LaMnO3 (Pnma): theory against experiment

Cohesive energy: calculated: r2SCAN+rVV10 6.33 eV/atom; GGA-PBE 6.12 eV/atom; r²SCAN 6.15 eV/atom | lab: 6.084 eV per atom (perovskite)
Bulk modulus: calculated: r²SCAN 172 GPa | lab: 108 GPa; 97 GPa (XRD equation of state); 100 GPa (orthorhombic perovskite, 300 K, synchrotron powder XRD in diamond anvil cell)
Volume: calculated: SevenNet-l3i5 (machine-learned potential) 12.75 Å³/atom; PBE+U 12.81 Å³/atom; r2SCAN+U 12.13 Å³/atom; GGA-PBE 12.26 Å³/atom; r²SCAN 12.02 Å³/atom; r2SCAN+rVV10 11.89 Å³/atom; GGA-PBEsol 11.66 Å³/atom; PET-OMat-S (machine-learned potential) 12.72 Å³/atom; r2SCAN+U+rVV10 12 Å³/atom; HSE 12.32 Å³/atom | lab: 12.12 Å³/atom (diffraction); 12.24 Å³/atom (diffraction)
Density: calculated: HSE 6.52 g/cm³; r²SCAN 6.68 g/cm³; PBE+U 6.27 g/cm³; r2SCAN+U 6.62 g/cm³; GGA-PBE 6.55 g/cm³; r2SCAN+rVV10 6.75 g/cm³; r2SCAN+U+rVV10 6.69 g/cm³ | lab: 6.89 g/cm³ (pseudocubic distorted perovskite, calculated from crystal structure); 6.57 g/cm³ (orthorhombic perovskite, 0.02% Mn4+, from lattice constants); 6600 kg/m³, or 6.6 g/cm³ (298 K, from lattice constants); 6.84 g/cm³
Band gap: calculated: r2SCAN+U+rVV10 0.00 eV; GGA-PBE 0.00 eV; GGA-PBEsol 0.00 eV; HSE 2.69 eV; optB86b-vdW 0.00 eV; r²SCAN 0.00 eV; LAK 0.00 eV; r2SCAN+rVV10 0.00 eV; r2SCAN+U 0.00 eV; PBE+U 0.14 eV | lab: 1.3 eV (orthorhombic perovskite); 1.1 eV (perovskite, optical measurements)
Formation energy: calculated: r²SCAN -3.01 eV/atom; r2SCAN+U -3.01 eV/atom; r2SCAN+rVV10 -3.081 eV/atom; GGA-PBE -2.611 eV/atom; r2SCAN+U+rVV10 -3.027 eV/atom; HSE -2.808 eV/atom; PBE+U -3.015 eV/atom | lab: -1425 kJ/mol, or -2.954 eV/atom (formation enthalpy, 298.15 K, experimental standard enthalpy)